Calculated properties

| compound | space group | system | method | remark | result | experimental value |
|---|---|---|---|---|---|---|
| RbNa$_{2}$Ce$_{3}$S$_{6}$ | C2/m, no. 12 | - | HSE06 | - | largest on-site spin moment 0.982 μB | - |
| Mn$_{2}$OSe | I-42d, no. 122 | at the lattice parameters of Cd$_{2}$OSe | mTASK | - | largest on-site spin moment 4.675 μB | - |
| VRuTaO6 | P42nm | - | HSE06 | - | largest on-site spin moment 0.896 μB | - |
| cobalt pyrophosphate | C2/m, no. 12 | - | GGA-PBEsol | - | largest on-site spin moment 2.567 μB | - |
| BaMoAsO$_{6}$ | P312, no. 149 | - | MGGAC | - | largest on-site spin moment 0.826 μB | - |
| Ba$_{2}$Er$_{2}$O$_{5}$ | C2/m, no. 12 | biaxially strained by +0.75% in the (010) plane | HSE06 | - | largest on-site spin moment 2.961 μB | - |
| MnCu2SiS4 | Pmn21 | - | AM05+U | - | largest on-site spin moment 4.513 μB | ordered moment 4.1 μB (for Mn, give or take 0.1, at 2 K, by neutron diffraction, on a powder) |
| Gd3MoO6 | R-3 | - | PBEsol+SOC | doubtful | largest on-site spin moment 6.694 μB; maximum absolute m$_{orb}$ over all atomic sites 0.081 μB | - |
| Ba2FeTaO6 | Fm-3m | - | GGA-PBEsol | not the ground state | largest on-site spin moment 3.911 μB | - |
| MgMnC2O6 | R-3 | -1% biaxial strain in the (10-10) plane | r2SCAN+rVV10 | - | largest on-site spin moment 4.450 μB | - |
| NiGa2S4 | C2/m | - | PBE0 | - | largest on-site spin moment 1.562 μB | - |
| GdVO4 | P2/c | on the lattice of GdTaO4 | GGA-PBEsol | - | largest on-site spin moment 6.881 μB | - |
| iron dioxide | P4$_{2}$nm, no. 102 | uniaxial strain ∥ [100]: -0.8% | PBE0 | - | largest on-site spin moment 1.871 μB | - |
| Li$_{2}$ReCl$_{6}$ | R-3, no. 148 | - | GGA-PBEsol | - | largest on-site spin moment 2.319 μB | - |
| MnPtF$_{6}$ | R-3, no. 148 | - | r²SCAN | - | largest on-site spin moment 4.252 μB | - |
| VSeBr | P2$_{1}$/m, no. 11 | external pressure of 6 GPa | rVV10 | doubtful: it relaxed to a cell whose proportions differ from the given one's by over 8% | largest on-site spin moment 0.093 μB | - |